Computed values

Q: What does PBE give for Ru3ZrC in No. 221 (under an applied pressure of 4 GPa)?
A: The volume is 13.6 Å³ per atom.

Q: What does HSE06@PBE give for SnZnO3 in No. 148 (with the lattice vectors of ZnGeO3)?
A: The calculated smallest direct gap is 3.951 eV.
In the lab, unstrained SnZnO3 (R-3) shows an optical gap of 3.7 eV (at an unstated temperature, by optical absorption).

Q: What does SevenNet-l3i5 (machine-learned potential) give for HfGe2TiO8 in Pmm2 (remark: doubtful: it relaxed to a cell whose proportions differ from the given one's by over 8%)?
A: The volume is 12.6 Å³ per atom.

Task: estimate the rSCAN result for AlN in No. 187.
Answer: energy of formation -0.75 eV per atom
When AlN (wurtzite, P63mc) is measured, the formation enthalpy is -1.65 eV/atom (300 K).

Q: What does LDA give for hcp Tb?
A: The net moment is 5.89 μB per atom.
Measurements on Tb (P63/mmc) find a saturation moment per atom of 9.33 μB.

Q: What does PBE give for GeTiO4 in No. 113 (remark: without LO-TO splitting)?
A: The top optical phonon is 773 cm⁻¹.

Task: estimate the PBE+U result for AlFeBi2O6 in No. 123 (under an applied pressure of 12 GPa).
Answer: calculated band gap 0.00 eV

Q: What does PBEsol give for LiSnO3 in P4mm?
A: The volume is 13.3 Å³ per atom.